First-principles data

Compound	Symmetry	Theory	Remark	Net magnetic moment [μB per atom]	expt.
lutetium aluminum carbide LuAl3C3	P63/mmc, hexagonal	r2SCAN+D3	-	0.0	-
MnCrAsO6	P-421m, tetragonal	PBE+U	-	0.7	-
orthorhombic cesium sulphate	-	r2SCAN0	-	0.0	-
K2Ni2Sn(CN)4	Fmm2	r2SCAN	-	0.0	-
C	R-3m	r2SCAN+rVV10	-	0.0	-
lutetium ruthenium telluride Lu2RuTe2	I-42d, tetragonal	r2SCAN	-	0.0	-
K2Sr(SO4)2	R-3m	r2SCAN	-	0.0	-
intermetallic Cs3Bi2	P63mc, hexagonal	PBEsol	-	0.0	-
cesium actinium telluride CsAcTe2	R-3m, rhombohedral	PBE	-	0.0	-
Rb2PtI6 (rubidium hexaiodoplatinate(IV))	P4/mnc, tetragonal	r2SCAN+rVV10	-	0.0	-
CrReO3F3	P1	r2SCAN+U	-	0.0	-
BaTiOF4	Pbcm, orthorhombic	r2SCAN	-	0.0	-
intermetallic Sc2NiIr	Fm-3m, cubic	r2SCAN	-	0.0	-
tantalum beryllium boride TaBeB	Pnma, orthorhombic	PBE	-	0.0	-
NaSrFeIrO6	P21, monoclinic	r2SCAN+U	-	0.0	-
FeSb2O4	P42/mbc, tetragonal	r2SCAN+rVV10	-	0.0	-
cesium barium bromide Cs2BaBr4	I-42d, tetragonal	r2SCAN	-	0.0	-
CuMgMn3Ti3O12	P1, triclinic	r2SCAN	the magnetic order is undecided	0.3	-
LiCoPO4	P21	r2SCAN+U	the magnetic order is undecided	0.4	LiCoPO4 (olivine, orthorhombic, Pnma): saturation moment per atom = 0.5143 μB (along b, pulsed-field magnetization)
lithium chromium vanadium chloride LiCrVCl6	Pnn2, orthorhombic	PBE	-	0.7	-
Sr2GeO4 (strontium orthogermanate)	P21/m, monoclinic	PBE	-	0.0	-
manganese ruthenium rhodium germanide Mn2RuRh3Ge2	P4/nmm, tetragonal	r2SCAN	-	1.1	-
intermetallic ReIr	Pmma, orthorhombic	r2SCAN	-	0.0	-
lanthanum nickel scandium oxide La2NiScO6	C2/m, monoclinic	r2SCAN+U	-	0.0	-